Compound	Space group	Case	Theory	Shear modulus G [GPa]	Young's modulus of elasticity [GPa]	measured
cubic BaZrO3	Pm-3m	-	r2SCAN meta-GGA	101	250	shear modulus 103 GPa, Young's modulus 240.5 GPa (polycrystal, 96% dense, 298 K)
manganese cobalt arsenide MnCoAs	Pnma	-	r2SCAN meta-GGA	67	161	-
L12 FePt₃	Pm3̄m	-	r2SCAN meta-GGA	96	255	-
A-lanthanum(III) oxide	-	-	r²SCAN+rVV10	46	122	-
Al₂SbAs	P4̄m2	-	r²SCAN+rVV10	38	95	-
potassium lithium antimonide K₂LiSb	Cmcm	-	r²SCAN+rVV10	9	24	-
Ca₂Sb₂O₇ (calcium pyroantimonate)	Imma	-	r2SCAN meta-GGA	96	240	-
Sc₂Fe₃Ga₄ intermetallic	Fmmm	-	r2SCAN meta-GGA	46	121	-
full-Heusler Co₂FeSn	-	-	r2SCAN meta-GGA	85	221	-
copper ruthenium oxide CuRuO₄	Cmmm	-	r2SCAN meta-GGA	87	229	-
elpasolite dipotassium sodium hexafluoroaluminate	-	-	r2SCAN meta-GGA	34	84	-
copper mercury gallium sulfide CuHg₂GaS₄	I4̄2m	-	r2SCAN meta-GGA	22	60	-
Ba2P2O7	Pnma	-	r2SCAN meta-GGA	28	73	-
copper nickel oxide Cu₂NiO₃	Pmmn	-	r²SCAN+U	65	166	-
ScNi₃ intermetallic	Pm3̄m	-	r2SCAN meta-GGA	81	208	-
yttrium molybdenum oxide YMoO₃	Pnma	-	r²SCAN+U	71	190	-
theta-Ni2Si	P63/mmc	-	r2SCAN meta-GGA	68	185	Ni2Si (Pnma): Young's modulus 160.88 GPa
Cu	Fm-3m	no spin	r2SCAN meta-GGA	57.6	155	Cu (Fm-3m): shear modulus 46 GPa (99.90% pure), Young's modulus 117 GPa (bulk material)
lanthanum bismuth telluride La₄BiTe₃	I4/mmm	-	r²SCAN+rVV10	28	73	-
AgGaO₂ (silver gallium oxide)	Pna2₁	-	r2SCAN meta-GGA	16	45	-
strontium cobalt gallium silicide Sr₂Co₄GaSi₃	P4mm	-	r2SCAN meta-GGA	61	145	-
YCo₃GeB	P6/mmm	-	r2SCAN meta-GGA	109	272	-
Ba₂(CN₂)Cl₂	C2/m	-	r2SCAN meta-GGA	13	34	-
calcium cobalt fluoride CaCoF₅	C2/c	-	r²SCAN+U	32	84	-
Ba₂OTe	P4/nmm	-	r2SCAN meta-GGA	17	44	-
2H delafossite copper(I) aluminate	-	-	r²SCAN+U	83	218	-
titanium gallium nitride Ti₆Ga₂N	P3̄m1	-	r2SCAN meta-GGA	72	184	-
silver magnesium gallium selenide AgMgGaSe₃	Cc	-	r2SCAN meta-GGA	17	46	-
Ca3AsCl3	Pm-3m	-	r2SCAN meta-GGA	28	69	-
6H-Ba₃Cr₂WO₉	P6₃/mmc	-	r2SCAN meta-GGA	87	217	-
LiCu2SbS4	I-4	-	r²SCAN+rVV10	25	66	-
ThTi₂O₆ (thorium titanate)	P3̄1m	-	r2SCAN meta-GGA	70	188	-